HSE06 run on MgHg3Te4 [P3m1, no. 156] finished: V/N = 35 A^3/atom
r²SCAN run on LiZrPtGa [F-43m, no. 216] finished: V/N = 16 A^3/atom
PET-MAD-S 1.6 (machine-learned potential) run on SiC [Imm2, no. 44] finished: V/N = 11 A^3/atom; vs measured: SiC (24-layer polytype, R3m): volume = 10.37 Å³/atom (diffraction)
MACE-MPA-0 (machine-learned potential) run on Cs3TaS2Se2 [Fmm2, no. 42], +2% biaxial strain in the (001) plane finished: V/N = 41 A^3/atom
LDA run on HfOI2 [Cm, no. 8] finished: V/N = 23 A^3/atom
r²SCAN run on Ba2Ag5LaSe5S [Cm, no. 8], +1% biaxial strain in the (010) plane finished: V/N = 26 A^3/atom
r2SCAN+D3(BJ) run on LiHgBr3 [C2/m] finished: V/N = 29 A^3/atom
rVV10 run on InPCl6 [P312] finished: V/N = 25 A^3/atom
AM05 run on Si3O4 [Pbam, no. 55] finished: V/N = 10 A^3/atom
GGA-PBEsol run on Ti4PN2S [P-6m2, no. 187] finished: V/N = 12 A^3/atom
GGA-PBEsol run on BaAuGaSn2 [I4mm] finished: V/N = 25 A^3/atom
rVV10 run on F [Fmmm], at 2 GPa (remark: doubtful: two programs disagree under rVV10) finished: V/N = 12 A^3/atom
OFR2 run on NiCo3 [Pm-3m, no. 221] finished: V/N = 10 A^3/atom
MACE-MPA-0 (machine-learned potential) run on Sr2PtO4 [Cmmm] finished: V/N = 17 A^3/atom
HSE06 run on MgHg4SSe4 [R3m, no. 160] finished: V/N = 28 A^3/atom
r²SCAN run on Ti2IrPtGe2 [P-4m2, no. 115] finished: V/N = 17 A^3/atom
r²SCAN run on BeHg2Se3 [Cmc2_1, no. 36] finished: V/N = 25 A^3/atom
rev-vdW-DF2 run on CdPtSn2O6 [Cmmm, no. 65], at 1.5 GPa finished: V/N = 13 A^3/atom
MACE-MPA-0 (machine-learned potential) run on YSi2 [P6/mmm, no. 191] finished: V/N = 19 A^3/atom; vs measured: volume = 17.53 Å³/atom (diffraction)
GGA-PBEsol run on Ca2As [I4/mmm, no. 139] finished: V/N = 26 A^3/atom
GGA-PBEsol run on HfGeO4 [I41/amd] finished: V/N = 12 A^3/atom; vs measured: HfGeO4 (I41/a): volume = 10.34 Å³/atom (diffraction)
HSE12s run on Al5N2P2Sb [R3m, no. 160] finished: V/N = 17 A^3/atom
Stillinger-Weber (force field) run on Cd2HgS3 [P63mc] finished: V/N = 25 A^3/atom
r²SCAN run on SnSi5 [Imm2] finished: V/N = 22 A^3/atom
r²SCAN run on HfTiMoCo [P4mm, no. 99] finished: V/N = 16 A^3/atom
GGA-PBEsol run on La2YLuO6 [P-6m2] finished: V/N = 20 A^3/atom
r²SCAN run on Mg3ZnZr4Bi4 [I4mm, no. 107] finished: V/N = 24 A^3/atom
r2SCAN+SOC run on Ge3Sn6C [R3m, no. 160] finished: V/N = 27 A^3/atom
GGA-PBEsol run on IrCu2Ga [P4/mmm, no. 123] finished: V/N = 13 A^3/atom
HSE06+D3 run on HgPtCl6 [C2/m, no. 12], -1.5% uniaxial strain along [001] finished: V/N = 25 A^3/atom
SCAN+rVV10 run on Cs2RbTlCl4 [I4/mmm], +1% uniaxial strain along [001] finished: V/N = 38 A^3/atom
r2SCAN+SOC run on TiMoSi4 [F222, no. 22] finished: V/N = 14 A^3/atom